Crystal & Symmetry & System & Functional & Remark & Volume [Å³/atom] & measured \\
\hline
Ba$_3$HfZr$_2$O$_9$ & Cmmm, #65 & -1% biaxial strain in the (001) plane & DFT (PBE) & - & 14.9 & - \\
Mn$_3$NiCu$_2$Al$_6$ & P2/m, #10 & at 3 GPa & DFT (PBE) & - & 12.7 & - \\
SiO$_2$ (silicon(IV) oxide) & P6$_2$22, #180 & at 9 GPa & DFT (PBEsol) & - & 13.0 & SiO2 (P6222) at ambient pressure: volume 13.23 Å³/atom (diffraction) \\
NbP (niobium monophosphide) & Fm$\bar{3}$m, #225 & - & SCAN & - & 16.3 & - \\
chalcopyrite silver aluminium diselenide & - & -3% biaxial strain in the (100) plane & PET-OMAD-S+D3(BJ) (machine-learned potential) & - & 22.9 & unstrained AgAlSe2 (I-42d): volume 23.83 Å³/atom (diffraction) \\
Pd$_2$Si (dipalladium silicide) & I4/mmm, #139 & - & DFT-LDA & - & 14.7 & Pd2Si (P-62m): volume 13.94 Å³/atom (diffraction) \\
HfNb$_2$Si$_3$ & Cmmm, #65 & - & DFT (PBEsol) & - & 15.9 & - \\
InGa4As5 & Imm2 & +1% biaxial strain in the (001) plane & AM05 & - & 24.6 & - \\
HfGeSn$_2$O$_8$ & Pmm2, #25 & - & rVV10 & - & 11.6 & - \\
NbNiSi$_4$ & F222, #22 & at 8 GPa & optB88-vdW & - & 13.5 & - \\
NbVCSn & P3m1, #156 & at 12 GPa & DFT (PBE) & - & 16.0 & - \\
Co2AgCu2 & C2/m & +2% uniaxial strain along [001] & EAM (force field) & - & 12.9 & - \\
PtPdS$_4$ & P2$_1$/c, #14 & - & rev-vdW-DF2 & - & 19.6 & - \\
ordered Hg$_{0.2}$Zn$_{0.8}$S$_{0.6}$Se$_{0.4}$ & Cm, #8 & -2% biaxial strain in the (0001) plane & Stillinger-Weber (force field) & - & 21.5 & - \\
Fe$_2$Co$_3$Ni & Cm, #8 & +1.5% biaxial strain in the (100) plane & EAM (force field) & - & 11.4 & - \\
ordered Mg$_{0.5}$Cd$_{0.5}$Se$_{0.5}$Te$_{0.5}$ & Pmm2, #25 & - & DFT (PBEsol) & - & 30.4 & - \\
Cd3Be3S5Te & P3m1 & - & DFT (PBEsol) & - & 20.4 & - \\
ordered KBeAs$_{0.5}$Sb$_{0.5}$ & P$\bar{6}$m2, #187 & - & DFT (PBE) & - & 25.7 & - \\
ordered Sc$_{0.75}$Ga$_{0.25}$N & P4/mmm, #123 & - & PET-MAD-S 1.6 (machine-learned potential) & - & 10.9 & - \\
VSe & Cmcm & +1% biaxial strain in the (001) plane & MACE-MPA-0 (machine-learned potential) & doubtful: it relaxed to a cell whose proportions differ from the given one's by over 8% & 18.1 & unstrained VSe (P63/mmc): volume 16.59 Å³/atom (diffraction) \\
Al$_3$As$_2$Sb & I$\bar{4}$m2, #119 & - & AM05 & - & 25.0 & - \\
hexagonal close-packed elemental rhodium & - & - & DFT (PBE) & - & 14.1 & Rh (Fm-3m): volume 13.75 Å³/atom (diffraction) \\
Be3ZnO4 & I-42m & +1% biaxial strain in the (001) plane & DFT (PBE) & - & 8.2 & - \\
FeBiCl & Pmn21 & - & SevenNet-0 (machine-learned potential) & doubtful: it relaxed to a cell whose proportions differ from the given one's by over 8% & 24.0 & - \\